Ru3Zr5 in P4/mmm ([110] axis strained uniaxially by -0.75%) was studied in CHGNet 0.3.0 (machine-learned potential), where its atomic volume equals 19.3 Å^3/atom. Within PET-MAD-S 1.6 (machine-learned potential), TiCs2Br5I in I4mm (-1% isotropic strain within the (110) plane) is found to have an atomic volume of 36.0 Å^3/atom. Within DFT-PBEsol, ScNiC2 in Amm2 is found to have an atomic volume of 10.4 Å^3/atom. Zn4HgSTe4 in R3m was studied in r2SCAN+D3(BJ), where its atomic volume equals 27.5 Å^3/atom. In the lab, Cs2S (Pnma) shows a volume of 39.93 Å³/atom (diffraction). Cs2S in Fm-3m was studied in DFT-HSE06, where its atomic volume equals 45.5 Å^3/atom. Au4SrBa in C2/m was studied in DFT-PBEsol, where its atomic volume equals 25.8 Å^3/atom. FeRuB2 in Imm2 was studied in DFT-PBEsol, where its atomic volume equals 9.2 Å^3/atom. Within DFT-PBEsol, BeRb4P2 in R-3m is found to have an atomic volume of 34.9 Å^3/atom. Within DFT-PBEsol, Co8Lu3Yb in P-4m2 (remark: doubtful) is found to have an atomic volume of 14.1 Å^3/atom. When unstrained TiO2 (Pbca) is measured, the volume is 10.72 Å³/atom (diffraction). Within PET-OMat-S+D3(BJ) (machine-learned potential), brookite titanium(IV) oxide in Pbca ([001] axis strained uniaxially by +1.6%) is found to have an atomic volume of 10.9 Å^3/atom. Within DFT-r2SCAN, Sn5GeSiC3 in Cm is found to have an atomic volume of 20.2 Å^3/atom. Within Stillinger-Weber (force field), Zn3CdSeTeS2 in Amm2 is found to have an atomic volume of 24.0 Å^3/atom. Measurements on unstrained TiS3 (P21/m) find a volume of 18.12 Å³/atom (293 K, diffraction). titanium trisulphide (TiS3) in Cmcm (-1.5% isotropic strain within the (010) plane) was studied in rVV10, where its atomic volume equals 18.9 Å^3/atom. In2Al2GaP4As in Imm2 was studied in DFT-PBEsol, where its atomic volume equals 22.7 Å^3/atom. As measured, PbPt3 (Pm-3m) has a volume of 16.71 Å³/atom (diffraction). Within DFT-PBEsol, Cu3Au-type PbPt3 is found to have an atomic volume of 16.8 Å^3/atom. Pt2Na3KH4 in P-4m2 was studied in PET-OMAD-S (machine-learned potential), where its atomic volume equals 18.4 Å^3/atom. Within HISS, Mg7Se3Te4 in R3m is found to have an atomic volume of 30.2 Å^3/atom. Within PBEsol+D3, Mg4CdS4Se in I-4m2 (-4.5% isotropic strain within the (110) plane) is found to have an atomic volume of 22.7 Å^3/atom. ZnI2 in P-3m1 was studied in BEEF-vdW, where its atomic volume equals 36.0 Å^3/atom. Measurements on Ba2OTe (P4/nmm) find a volume of 31.49 Å³/atom (200 K, diffraction). Within MS-B86bl, Ba2OTe in P4/nmm is found to have an atomic volume of 33.1 Å^3/atom. Within DFT-r2SCAN, Al2In2PAs3 in P3m1 is found to have an atomic volume of 24.9 Å^3/atom. In experiments on SbAsO4 (P21/m), the volume is 14.65 Å³/atom (diffraction). SbAsO4 in I41/a was studied in MACE-MPA-0+D3(BJ) (machine-learned potential), where its atomic volume equals 12.3 Å^3/atom. Within DFT-PBEsol, Ga2PN in P4/mmm is found to have an atomic volume of 13.3 Å^3/atom. HfMnPtRh in F-43m was studied in DFT-HSE06, where its atomic volume equals 16.4 Å^3/atom. InVO3 in R-3 was studied in DFT-HSE06, where its atomic volume equals 11.4 Å^3/atom. Within DFT-r2SCAN, HgLi2Te2 in I4/mmm is found to have an atomic volume of 30.5 Å^3/atom. ZnMg2O3 in Immm (pressure: 2 GPa) was studied in DFT-PBEsol, where its atomic volume equals 9.4 Å^3/atom. ZnAuCuGeTe4 in I-4 was studied in DFT-HSE06, where its atomic volume equals 28.8 Å^3/atom. LuCaNaH6 in P-6 was studied in DFT-r2SCAN, where its atomic volume equals 10.8 Å^3/atom. Experimentally, BaZrF6 (Cmme) has a volume of 15.02 Å³/atom (293 K, diffraction). Within DFT-HSE06, beta-barium fluorozirconate is found to have an atomic volume of 15.1 Å^3/atom. FrRb3Te2 in P-4m2 was studied in MS0, where its atomic volume equals 55.3 Å^3/atom. Within rSCAN, BiInBa in P3m1 is found to have an atomic volume of 38.3 Å^3/atom.